DFT results

PBE predicts that cubic aluminum nitride (space group F-43m) (-1.6% biaxial strain in the (001) plane) (remark: without LO-TO splitting) has an ω_max(Γ) of 660 cm-1. In the lab, AlN (F-43m) shows a highest zone-centre phonon of 646 cm⁻¹ (film, infrared spectroscopic ellipsometry).